DFT results

| Crystal | Symmetry | Functional | Electronic permittivity by r2SCAN | experiment |
|---|---|---|---|---|
| Sr2VO4Br | Pbcm | r²SCAN | 3.37 | - |
| ZnAlSbTe | Pmn21 | r²SCAN | 9.02 | - |
| sodalite-type Sr$_{4}$Al$_{6}$WO$_{16}$ | #217 | r²SCAN | 2.61 | - |
| cristobalite-like GeSe2 | I-42d | r²SCAN | 6.88 | - |
| ordered ZnTe$_{0.25}$Se$_{0.75}$ | #25 | r²SCAN | 6.81 | - |
| ordered Mg$_{0.75}$Zn$_{0.25}$O | #221 | r²SCAN | 3.43 | - |
| ZrMo$_{2}$O$_{8}$ | #31 | r²SCAN | 3.46 | - |
| SnSeS | #14 | r²SCAN | 5.84 | - |
| monoclinic CdCu$_2$GeSeS$_3$ | Cm, monoclinic | r²SCAN | 8.87 | - |
| Zn$_{2}$GeSe$_{4}$ | #121 | r²SCAN | 6.70 | - |
| S | P3221 | r²SCAN | 5.49 | - |
| kesterite Cu$_{2}$MgSnSe$_{4}$ | - | r²SCAN | 11.27 | - |
| Ca$_{3}$Al$_{2}$O$_{6}$ | #139 | r²SCAN | 3.38 | - |
| Cu$_{4}$Al$_{3}$Sb(SO$_{4}$)$_{8}$ | #12 | r²SCAN | 2.77 | - |
| KYP$_{2}$O$_{7}$ | #11 | r²SCAN | 2.47 | - |
| HgZn3S4 | Pmn21 | r²SCAN | 6.01 | - |
| ErSF | #129 | r²SCAN | 5.37 | - |
| HfTeO5 | Cc | r²SCAN | 4.43 | - |
| Ba4Nb2WO12 | R-3m | r²SCAN | 4.51 | - |
| CaSn$_{2}$F$_{6}$ | #2 | r²SCAN | 3.08 | - |
| ZnAlPSe | Pmn21 | r²SCAN | 6.82 | - |
| Cd$_{2}$AuAlSe$_{4}$ | #121 | r²SCAN | 7.49 | - |
| Zn$_{8}$Ta$_{7}$SbO$_{28}$ | #8 | r²SCAN | 3.80 | - |
| ordered Cd$_{0.2}$Zn$_{0.8}$O | #119 | r²SCAN | 5.17 | - |
| Ca$_{2}$YSbO$_{6}$ | #14 | r²SCAN | 3.70 | - |
| ε-InSe | - | r²SCAN | 7.23 | InSe (layered, R3m): electronic permittivity = 7 (along c, reflectivity) |
| Cu$_{2}$Ga$_{2}$Te$_{3}$S | #5 | r²SCAN | 10.68 | - |
| Rb$_{2}$LiYI$_{6}$ | #225 | r²SCAN | 3.48 | - |
| AgMgF3 | R-3c | r²SCAN | 2.59 | - |
| CaBi2O6 | P-31m | r²SCAN | 4.13 | - |
| chalcopyrite CuGaS$_{2}$ | - | r²SCAN | 7.39 | electronic permittivity = 6.15 (298 K) |
| AsSe$_{2}$ | #5 | r²SCAN | 10.05 | - |